Computed values

When the neutral V_As defect in Al2PAs (space group R3m, #160) (+4.5% biaxial strain in the (0001) plane (cubic {111}), 28-atom supercell) is calculated with PBEsol+D3(BJ), the total spin moment per cell is 1 μ_B and the largest single-site spin moment (m_max) is 0.054 μ_B.
When a neutral Ga-on-Te antisite (site 1 of 2) in InGa3Te2Se2 (space group P3m1) (32-atom cell, from the pure elements) is calculated with r2SCAN+D3(BJ)-ATM (remark: doubtful: it includes the strain energy of another functional's geometry), the formation energy E_f is 2.3 eV.
When the (0001) face of layered hexagonal AlN (space group P63/mmc, #194) (thickness t = 10.5 Å) is calculated with PBEsol, the VBM depth below vacuum is 5.4 eV. In experiments on AlN (P63mc), the ionisation energy is 9.5 eV (air-exposed epitaxial film, unchanged after sputter and anneal, synchrotron ARUPS).
We ran HSEsol on PbSb2O6-type SrSb2O6 (space group P-31m, #162) and found that its calculated electronic band gap is 4.7 eV. As measured, it has a band gap of 5.0 eV (powder, optical).
When the Ta_W defect in WPt2 (space group Immm, #71) (1-in-9 replacement) is calculated with PBEsol, the a is 2.768 Å, the cell parameter along the b axis is 3.934 Å, the unit-cell parameter c is 8.287 Å, the average bond length at the dopant site (12 nearest neighbors) is 2.778 Å and the volumetric strain based on volume per atom is 0.484 %.
We ran HSE06@PBE on a two-dimensional crystal of BN (space group P-6m2, #187) (layer count 4) and found that its calculated smallest valence-to-conduction band gap at the same k-point is 5.837 eV. Experimentally, BN (hexagonal (h-BN), P63/mmc) has a smallest direct gap of 6.45 eV (film, doped, 300 K, photocurrent excitation spectroscopy).
When the (010) face of orthorhombic TiNiSi (space group Pnma, #62) (thickness t = 7.3 Å) is calculated with PW91, the calculated electronic band gap is 0.0 eV.
We ran PBEsol on the (11-20) face of SnZnSeTe (space group R3m, #160) (thickness t = 10.2 Å) and found that its conduction band minimum below the vacuum level is 3.8 eV.
When the neutral Li_i defect in Cd5S2SeTe2 (space group Cm, #8) (30-atom host supercell) is calculated with r2SCAN, the maximum host-atom displacement is 0.186 Å.
When a two-dimensional crystal of CdI2-type HfSe2 (layer count 2) is calculated with HSE06@PBE, the calculated smallest valence-to-conduction band gap at the same k-point is 2.369 eV. When bulk HfSe2 (1T, P-3m1) is measured, the smallest direct gap is 2.02 eV (reflectivity).
We ran r2SCAN on SnPt3S2Se6 (space group P3m1, #156) and found that its average DOS within approximately ±0.4 eV of the Fermi level is 0.115 states/eV per atom.
We ran PBEsol on FeB-type HfSi (space group Pnma, #62) and found that its a is 6.842 Å, its cell parameter along the b axis is 3.765 Å, its unit-cell parameter c is 5.210 Å, its mass density is 10.22 g/cc, its average nearest-neighbor distance is 2.572 Å and its shortest nearest-neighbor distance is 2.455 Å. Experiment gives it a = 6.889, b = 3.772, c = 5.223 Å (diffraction, on the paper's own axes) and a density of 10.27 g/cm³ (FeB type).
We ran PBE+D3(BJ) on a two-dimensional crystal of BiSbTe3 (space group R3m, #160) (layer count 3) (remark: doubtful) and found that its conduction band minimum below the vacuum level is 4.4 eV.
We ran PBEsol on the (001) face of rock-salt InN (thickness t = 14.0 Å) and found that its surface energy is 0.9 J m-2.
When Mg2TiSiO6 (space group R3, #146) is calculated with rigid-ion Morse (force field), the incompressibility is 211 GPa.
When CaMgTi4O8 (space group Amm2) is calculated with PBE, the mass density is 4.353 g/cc, the average nearest-neighbor distance is 2.053 Å, the a is 10.09 Å, the cell parameter along the b axis is 2.982 Å, the unit-cell parameter c is 9.729 Å and the mean nearest-neighbour (NN) distance of calcium for a coordination number of 6 is 2.350 Å.